First-principles data

Within PBEsol, cubic Li₂PdSb [F4̄3m] is found to have a V/N of 15.6 A^3/atom. delafossite LaCuO₂ (-1.5% isotropic strain within the (0001) plane) was studied in MACE-MPA-0 (machine-learned potential), where its V/N equals 18.1 A^3/atom. In experiments on unstrained LaCuO2 (R-3m), the volume is 18.10 Å³/atom (diffraction).